Simulation summary

HSE run on orthorhombic CsKAg2O2 (Immm) finished: calculated band gap = 2.93 eV
GGA-PBEsol run on cubic indium(II) telluride(001) (Fm-3m), 15.4 Å thick film finished: calculated band gap = 0.00 eV; vs experiment: bulk InTe (I4/mcm): band gap 0.22 eV (polycrystal, optical absorption)
GGA-PBEsol run on Zr3TiTe4P2, isolated sheet finished: calculated band gap = 0.00 eV
HSE run on orthorhombic titania (Pnma) finished: calculated band gap = 4.54 eV; vs experiment: TiO2 (tetragonal): band gap 3.1 eV